Computed values

According to PBEsol, scandium manganese ruthenium silicide (Sc2Mn3RuSi4) [C222] (remark: doubtful: it relaxed to a cell whose proportions differ from the given one's by over 8%) has a volume of 14.5 Å³ per atom. At the MACE-MPA-0 (machine-learned potential) level, magnesium vanadium oxide (MgV2O6) [Amm2] shows a volume of 15.8 Å³ per atom. In experiments on MgV2O6 (C2/m), the volume is 11.28 Å³/atom (diffraction). At the HSE06 level, N2TeZr2 [P63/mmc] (+1% biaxial strain in the (0001) plane) shows a volume of 16.7 Å³ per atom. According to HSE06+D3(BJ), GeSbTe3 [R-3] has a volume of 30.2 Å³ per atom. According to PBEsol, ordered Ge1.5Si1.5C [Pmm2] (at 1.5 GPa) has a volume of 15.5 Å³ per atom. At the LDA level, the W-Li compound W3Li2 [I4/mmm] shows a volume of 15.0 Å³ per atom. At the PBEsol level, AlAs2Ga2InN2 [Pm] (at 4 GPa) shows a volume of 16.6 Å³ per atom. At the LDA level, 1T-PdS2 [P-3m1] (remark: doubtful: it relaxed to a cell whose proportions differ from the given one's by over 8%) shows a volume of 15.9 Å³ per atom. As measured, PdS2 (Pbca) has a volume of 18.99 Å³/atom (diffraction).